First-principles data

Compound & Symmetry & Case & Functional & Remark & Result & observed \\
\hline
Cu$_{3}$AgO$_{2}$ & R-3m & - & LDA & - & calculated energy gap 0.76 eV & - \\
MgZnSi2N4 & P21 & - & PBE0@PBE & - & calculated largest E$_{g}$ near the Fermi energy 5.641 eV; calculated ε(lowest unoccupied) − ε(highest occupied) 5.641 eV & - \\
tetraindium tritelluride (In$_{4}$Te$_{3}$) & R-3m & substitutional Pb impurity at the In site (Pb$_{\mathrm{In}}$) (next to 6 Te), on 1 of 16 sublattice sites & r²SCAN+rVV10 & - & substitution energy E$_{sub}$ -0.14 eV & - \\
TiO2(B) & C2/m & (001) surface, 6.3 Å film & GGA-PBE & - & ionization potential 6.87 eV & TiO2 (P42/mnm): ionisation energy = 7.36 eV (single crystal, (001) face, photoelectron spectroscopy) \\
chromium(III) oxychloride (CrOCl) & Pmmn & - & LDA+U & - & calculated energy gap 1.30 eV & band gap = 3.2 eV \\
Ir$_{3}$RuSe$_{8}$ & R-3 & - & GGA-PBEsol & - & density 10.17 g/cm3; ⟨d$_{NN}$⟩ 2.462 Å; lattice parameter along the a axis 8.464 Å; cell parameter along the c axis 10.34 Å; average distance from Ru to its 6 nearest neighbors 2.454 Å; average distance from Ir to its 6 nearest neighbors 2.481 Å & - \\
CuAl2-type Ta$_{2}$Ni(101) & - & d$_{slab}$ = 7.5 Å & PET-MAD-S 1.6 (machine-learned potential) & - & surface energy 3.00 J m⁻² & - \\
Ti$_{3}$MoN$_{2}$(100) & Imm2 & d$_{slab}$ = 6.2 Å & GGA-PBEsol & - & surface energy 2.13 J m⁻² & - \\
trigonal Ge3SSeTe & P3m1 & neutral Se vacancy (V_Se), 24-atom cell, from the pure elements & PET-OMat-S (machine-learned potential) & - & E$_{f}$ 1.85 eV & - \\
tetragonal strontium nickel tungstate & - & - & GGA-PBE & not the ground state & largest local magnetic moment (spin contribution) 1.583 Bohr magnetons & ordered moment = 1.9 μB (for Ni, give or take 0.2, at 1.5 K, by neutron diffraction, on a powder) \\
CsHgSb & P6$_{3}$/mmc & substitutional Te impurity at the Sb site (Te$_{\mathrm{Sb}}$), on 1 of 8 sublattice sites & WC & - & substitution energy E$_{sub}$ -0.42 eV & - \\
TlIn & R-3m & (11-20) surface, 5.2 Å film & r²SCAN & - & work function 3.93 eV & - \\